Li8SnO6 [P63cm]
functional: PET-OMat-S (machine-learned potential)
V/N: 10.2 Å3/atom
experimental value: Li8SnO6 (R-3): volume 8.77 Å³/atom (diffraction)

orthorhombic SrCa<sub>3</sub>Zn<sub>2</sub>P<sub>4</sub> [Amm2, #38]
functional: r2SCAN
remark: doubtful
heat of formation: -1.00 eV per atom

MoAg [Cmmm]
functional: PBE
density of states within about 0.2 eV of the Fermi energy: 0.698 states/eV per atom
average v<sub>F</sub>: 5.608 10⁵ m/s

orthorhombic HfTiS<sub>4</sub> [Cmmm, #65]
functional: WC
calculated band-gap energy: 0.00 eV

trigonal SnPt<sub>2</sub>S<sub>6</sub> [P-31m, #162], +2% (0001) biaxial strain, out-of-plane dimension fixed
functional: GW (G₀W₀@PBE)
calculated band-gap energy: 1.55 eV

hexagonal Ba<sub>2</sub>PtAuAs<sub>2</sub> [P-6m2, #187]
functional: r2SCAN
V/N: 26.8 Å3/atom

tetragonal La<sub>2</sub>BiAlO<sub>6</sub> [P4/mmm, #123]
functional: PBEsol
heat of formation: -2.43 eV per atom

willemite-II Si3N4 [I-43d], +1.2% biaxial strain in the (111) plane
functional: PBEsol
average in-plane normal stress (+ tensile, − compressive): 7.057 GPa

Li3NbS4 [P-43m]
functional: PBEsol
calculated band-gap energy: 2.79 eV

Cd2SSe [Cm]
functional: PBE
hole effective mass m<sub>h</sub>* harmonically averaged over directions: 0.265 m0

BiSb [Fm-3m]
functional: PBE
remark: doubtful: it includes the strain energy of another functional's geometry
ΔE relative to R3m: 43.85 meV atom⁻¹

monoclinic SnSi<sub>3</sub>Ge<sub>4</sub> [Cm, #8], (001) biaxial strain, ε = +1.6%
functional: GFN1-xTB (tight binding)
V/N: 24.6 Å3/atom

tetragonal WMoO<sub>6</sub> [P4cc, #103]
functional: RPBE
remark: doubtful: it includes the strain energy of another functional's geometry
heat of formation: -1.88 eV per atom

rhombohedral SiSn [R-3m, #166]
functional: GFN1-xTB (tight binding)
V/N: 26.4 Å3/atom

CdZnGa4O8 [F-43m]
functional: PBEsol
B<sub>0</sub>: 178 GPa

trigonal Sn<sub>3</sub>SiSe<sub>8</sub> [P-3m1, #164]
functional: PBE+D3(BJ)
a-axis length: 3.742 Å
unit-cell parameter c: 24.04 Å
density: 5.786 g/cc
average nearest-neighbor distance: 2.666 Å
minimum distance from Se to its nearest neighbors: 2.559 Å
longest Se bond length in the first coordination shell: 2.702 Å

W<sub>2</sub>Se<sub>3</sub>Te, isolated sheet, +1.5% in-plane uniaxial strain perpendicular to the shortest lattice vector
functional: PBEsol
remark: doubtful
ionization potential (IP): 5.25 eV

tetragonal NbSnC<sub>2</sub> [P-4m2, #115]
functional: r2SCAN
remark: doubtful: it includes the strain energy of another functional's geometry
heat of formation: 0.47 eV per atom

trigonal MoSnS<sub>3</sub>Se [P3m1, #156]
functional: rVV10
remark: without LO-TO splitting
highest-frequency Γ mode without LO–TO splitting: 354 1/cm

zinc-blende InP [F-43m]
functional: r2SCAN
V/N: 25.7 Å3/atom
experimental value: volume 25.41 Å³/atom (diffraction)

tetragonal TaVSe<sub>5</sub> [I4mm, #107], at 6 gigapascals
functional: PBEsol
V/N: 22.4 Å3/atom

CdSeMoO<sub>6</sub>, isolated sheet
functional: r2SCAN
ionization potential (IP): 8.87 eV

PbGeBr6 [P312]
functional: vdW-DF-C09
calculated band-gap energy: 0.51 eV

tetragonal lanthanum oxyfluoride
functional: SevenNet-0 (machine-learned potential)
ΔE relative to R-3m: -1.60 meV atom⁻¹

rhombohedral In<sub>2</sub>GaAl<sub>2</sub>P<sub>5</sub> [R3m, #160]
functional: r2SCAN
hole effective mass m<sub>h</sub>* harmonically averaged over directions: 0.292 m0

orthorhombic Ge<sub>3</sub>Si<sub>11</sub> [Imm2, #44], -1.5% [100] uniaxial strain
functional: Tersoff (force field)
V/N: 20.4 Å3/atom

Bi [I41/amd]
functional: PBE+D3
density of states within about 0.2 eV of the Fermi energy: 0.526 states/eV per atom
average v<sub>F</sub>: 14.78 10⁵ m/s

cubic Mg<sub>3</sub>ZnSe<sub>4</sub> [P-43m, #215]
functional: PBE
electron band mass: 0.17 m0

Al<sub>5</sub>InTe<sub>3</sub>Se<sub>3</sub>, isolated sheet, isotropic in-plane strain of +4%
functional: MACE-MPA-0 (machine-learned potential)
energy difference ΔE with respect to the unstrained lattice: 22.67 meV atom⁻¹
average in-plane stress (tensile positive): 2.420 N/m

ZrZn3 [I4/mmm]
functional: LDA
V/N: 15.4 Å3/atom

Na3LiAl4O8 [C2], on the lattice of LiCu3Al4O8
functional: PBEsol
average nearest-neighbor distance: 1.822 Å
average of the 2 shortest interatomic distances from the Na site: 2.114 Å

rhombohedral Ge<sub>9</sub>Si [R3m, #160]
functional: PBE+D3(BJ)
calculated minimum direct band gap: 0.208 eV